HSE06+D3 run on La2GeI2 (P-3m1, #164) finished: average volume per atom = 35.7 Å³ per atom; vs measured: volume = 37.29 Å³/atom (diffraction)
GGA-PBE run on MnBi (P63/mmc) finished: average volume per atom = 23.2 Å³ per atom; vs measured: volume = 24.50 Å³/atom (diffraction)
GGA-PBE run on LiBaCaAu (Pmmn, #59) finished: average volume per atom = 33.3 Å³ per atom
r²SCAN run on Mg6CoGe2H6 (I4/mmm, #139) finished: average volume per atom = 12.8 Å³ per atom